Calculated properties

Ca$_{4}$Sb$_{2}$S (space group I-42d) / DFT-r2SCAN / computed smallest direct gap: 1.482 eV
Na$_{4}$C$_{4}$P$_{3}$N (space group Amm2) / DFT-PBEsol / electron effective mass: 1.08 electron masses
γ′-Pt$_{3}$Al, (110) in-plane biaxial strain of -0.8% / LAK / volume: 15.0 Å³ per atom
alpha-N (space group Pa-3), pressurized to 2 GPa / rev-vdW-DF2 (remark: doubtful: the pseudopotential, basis or grid may have caused an error) / electron effective mass: 1.38 electron masses
C$_{18}$H$_{12}$N$_{4}$ (space group P-1), pressurized to 1 GPa / SevenNet-l3i5+D3(BJ) (machine-learned potential) / volume: 9.4 Å³ per atom; vs expt.: C18H12N4 (P-1) at ambient pressure: volume 11.19 Å³/atom (295 K, diffraction)
C$_{6}$H$_{14}$N$_{8}$NiO$_{2}$ (space group P2$_{1}$/c), pressurized to 2 GPa / rev-vdW-DF2 / electron effective mass: 1.48 electron masses
Rb2GeClBr5 (space group I4mm), +0.8% biaxial strain in the (001) plane / DFT-r2SCAN / computed band gap: 1.21 eV
W$_{3}$GaC$_{2}$ (space group P6$_{3}$/mmc), pressurized to 12 GPa / DFT-HSE06 / computed band gap: 0.00 eV
Pd$_{5}$SnPb (space group P4/mmm), uniaxial [001] strain of +0.5% / DFT-r2SCAN / volume: 17.9 Å³ per atom
VPtS$_{2}$Te$_{2}$ (space group P2/m) / vdW-DF-cx / formation energy: -0.53 eV per atom
In3GaPSb3 (space group Pm) / DFT-r2SCAN / computed band gap: 0.00 eV
SrTa$_{4}$O$_{11}$ (space group P6$_{3}$22), uniaxial [1-100] strain of +1% / DFT-r2SCAN / mean transverse strain: -0.446 %
VZnGa$_{2}$ (space group I-4m2) / DFT-r2SCAN / density of states within about 0.2 eV of the Fermi level: 0.449 states/eV per atom / mean Fermi velocity: 4.082 10⁵ m/s
LuCu$_{2}$O$_{4}$ (space group I4$_{1}$/a), uniaxial [001] strain of -1% / DFT-r2SCAN / mean transverse strain: 0.334 %
LuSc$_{3}$Ru$_{6}$Ni$_{2}$ (space group R3m) / PET-OMat-S (machine-learned potential) (remark: without LO-TO splitting) / highest zone-center phonon: 300 cm⁻¹
W$_{2}$MoSe$_{6}$ (space group P-6m2), pressurized to 0.5 GPa / mTASK / electron effective mass: 0.71 electron masses